Computed values

Compound & Symmetry & System & Method & Remark & Result & experiment \\
\hline
gas-phase dissociative electron attachment e⁻ + GaMe(NEt2) → Ga(NEt2) + CH3⁻ & - & - & B2GP-PLYP-D3(BJ)//ωB97X-D3(BJ) & not checked against measurements & thermochemical threshold at 0 K 1.10 eV & - \\
ZnCu$_{2}$Zr & Fm$\bar{3}$m & - & r²SCAN & - & unit-cell parameter a 6.161 Å & a = 6.18 Å (diffraction) \\
initially bare Al(110), after adsorbing 13.3 Cl per nm² & - & reaction Cl(g) → Cl(surface), 0.90 nm² cell & rev-vdW-DF2//r2SCAN+rVV10 & r2SCAN+rVV10 missed its lab check; a rebuilt layer, which a real surface needn't reach & coverage-averaged reaction energy, 0 → this coverage -3.65 eV & - \\
gas-phase reaction SiCl3CH2CHCH2 → CH2CHCH2Cl + SiCl2 & - & - & optB88-vdW//PBE0-D3(BJ) & the same calculation in ωB97M-V missed its lab check on main-group barriers; the saddle lies below the separated products & enthalpy barrier at 298 K for one step 276.2 kJ mol⁻¹ & - \\
BN & F-43m & in tension along [110], other stresses relaxed & r²SCAN & - & interatomic distance of the most elongated B-N neighbor pair at 12.5% strain in tension 1.694 Å & - \\
amorphous SiOCN with 11% H (modelled as Si40O40N18C10H14) & - & reaction Si-N + HF → Si-F + H-N of one molecule with one Si-N bond, at one 1.75 Å bond picked for a low product, with the attacked Si bonded to 2 O and 2 N, and the leaving N to 3 Si at angles of 125° and 126° to the bond & r2SCAN on r2SCAN+rVV10 geometries & the same calculation in r2SCAN+rVV10 missed its lab check on reaction energies; the glass is a bond-switching model & E(product) − E(empty glass) − E(free molecule) -1.61 eV & - \\
low-density amorphous InGaZnO$_{4}$ (4.75 g/cm³) & - & Ga atom (bonded to 4 O at 1.79 to 1.89 Å), defect-free, melt-quenched sample 6 & r2SCAN with semicore states & such values missed their lab check; a learned potential made the glass & ⁷¹Ga QCC (C_Q) -27.2 MHz & - \\
diamond (carbon) & - & substitutional S, most stable geometry for each charge state & r²SCAN & - & defect relaxation volume for q = 0 8.6 Å^3; minimum dE_f/dε over defect orientations for biaxial tensile strain in the (001) plane, charge state 0 -740 meV/%; maximum dE_f/dε over defect orientations for biaxial tensile strain in the (001) plane, charge state 0 -278 meV/%; dE_f/dε for uniaxial stress ∥ [110] (ε > 0 in tension, q = 0, min. over orientations) -590 meV/%; strain sensitivity of the defect formation energy under [110] uniaxial tensile stress, signed maximum over orientations (q = 0) -137 meV/% & - \\